InAlN2 (P-6m2) by PET-OMat-S (machine-learned potential) -> softest optical mode frequency at q = 0 (negative if unstable) -339.2 1/cm
natrite (soda ash) by GGA-PBE -> theoretical min. direct gap 3.931 eV
fluorite-type cobalt disilicide (Fm-3m), -4.5% equibiaxial strain in (001), other strain components zero by GFN1-xTB (tight binding) -> softest optical mode frequency at q = 0 (negative if unstable) 366.6 1/cm
Ti4NbN5 (I4/m), -1.5% biaxial strain in the (001) plane by GGA-PBE -> average volume per atom 9.6 Å3/atom
wurtzite indium(III) arsenide by PBE+D3(BJ) -> incompressibility 53 GPa [measured: InAs (zincblende, F-43m): bulk modulus 60 GPa]
Cd2Zn2PbGeO8 (Pmm2), +4.5% shear, axes [100] and [010] by HSE06@PBE -> theoretical energy gap 1.48 eV
ZrTiN2O (Cc), biaxial ε∥ = -2%, (001) plane by r²SCAN -> harmonic mean of the directional hole effective masses 1.669 m_0
zinc sulphide (P63/mmc) by PET-MAD-S 1.6 (machine-learned potential) -> average volume per atom 16.4 Å3/atom [measured: ZnS (10-layer polytype, P63mc): volume 19.76 Å³/atom (diffraction)]
Y2Pt2SiTe (R3m) by PET-OMat-S (machine-learned potential) -> softest optical mode frequency at q = 0 (negative if unstable) 48.51 1/cm
Sr3ZrSn2O9 (Cmmm) by HSE06@PBE -> theoretical min. direct gap 4.711 eV
Na2CdSnSe4 (C2/m) by PET-OMAD-S (machine-learned potential) -> average volume per atom 23.8 Å3/atom
CdHgSe2 (R3m) by Stillinger-Weber (force field) -> average volume per atom 27.9 Å3/atom